Calculated properties

elpasolite InNaCs2Cl6 by LDA → ⟨ε_∞⟩ 2.990, mean long-wavelength refractive index 1.729, linear birefringence (e-ray index minus o-ray index) 0.000
Cd2CaCs2S4 in C2/m by r²SCAN → cell volume per atom 29.3 Å³ per atom
Ge2Bi2O5 in P-3m1 by r2SCAN+rVV10 → softest optical mode frequency at q = 0 (negative if unstable) -267.3 cm-1
cinnabar (HgS) in P3221 by HSE06+D3(BJ) → calculated minimum direct band gap 2.321 eV; vs observed: band gap 2.0 eV
B2AsSb in P-4m2, -2.25% uniaxial strain along [001] by r²SCAN → E_strained − E_unstrained 5.387 meV/atom, stress along the uniaxial loading direction (positive for tension) -4.731 GPa
AgCu3LuMg in R3m, on the lattice of MgScCu3Ag by r²SCAN → average distance from each atom to its closest neighbor 2.659 Å, Lu-site bond length averaged over the 16 nearest neighbours 3.018 Å
AlAu4Hf in Cmmm by HSE03 → cell volume per atom 17.5 Å³ per atom
HgCd2Be2Se5 in R3m by r²SCAN → softest optical mode frequency at q = 0 (negative if unstable) 14.20 cm-1
Fe2TaZr in P4/mmm by PBEsol (remark: without LO-TO splitting) → highest phonon wavenumber at q = 0 (without LO–TO splitting) 235 cm-1
HfCa2Se4 in I4/mmm by HSE06 → calculated minimum direct band gap 1.007 eV
rhombohedral BaTiO3 in R3m by r²SCAN → calculated minimum direct band gap 3.062 eV; vs observed: BaTiO3 (tetragonal, P4mm): smallest direct gap 3.05 eV (single crystal, 298 K, from k^2 extrapolation, optical absorption edge)
PbSr2Se3 in P-3m1 by PET-OMat-S (machine-learned potential) → cell volume per atom 31.0 Å³ per atom
Hf5FeS6 in P-31m by HSE06 (remark: not the ground state; doubtful: the cell and its end members may not have kept one structure) → mixing energy relative to HfS and FeS in the P63/mmc structure -49.21 meV/atom
BaSrMg in Imma by r²SCAN → formation energy from the elements 0.04 eV atom⁻¹
CaGaAlSe2S2 in P21, +1.6% biaxial strain in the (010) plane, other dimensions held by r²SCAN → E_strained − E_unstrained 4.781 meV/atom, mean in-plane stress σ_∥ (positive = tensile) 1.878 GPa
CsCl-type RhIn in Pm-3m by PBEsol → cell volume per atom 16.2 Å³ per atom; vs observed: volume 16.32 Å³/atom (diffraction)
CdBaS2O8 in R-3 by HSE06+BSE → lowest direct exciton binding energy 0.915 eV, index of refraction n at a wavelength of 589 nm accounting for electron-hole attraction 1.759
Pt3ZrS4Se4 in P3m1 by HSE06+D3(BJ) (remark: doubtful: the cell and its end members may not have kept one structure) → mixing energy relative to PtSSe and ZrSSe in the P3m1 structure 79.11 meV/atom
PbBe4SSe4 in I-4m2 by HSE06 → calculated minimum direct band gap 1.498 eV
BaAu2Ga2 in I4/mmm by vdW-DF-C09 → formation energy from the elements -0.57 eV atom⁻¹
Sc2YS3 in P-3m1 by WC → density of electronic states g(E) within roughly 0.2 eV on either side of the Fermi level 0.467 states/eV per atom, Voigt–Reuss–Hill shear modulus 57.11 GPa, E_Hill 146.1 GPa, second-order elastic constant C11 182.0 GPa, second-order elastic constant C12 58.05 GPa, second-order elastic constant C13 89.47 GPa
ZnHgCdS3 in Pmm2 by PET-OMat-S (machine-learned potential) → cell volume per atom 24.2 Å³ per atom
YIn2GaN4 in P-42m by PBEsol → elastic Debye temperature θ_D 369.6 K
ZrHf3CN3 in I4mm by PET-OMat-S (machine-learned potential) → formation energy from the elements -1.65 eV atom⁻¹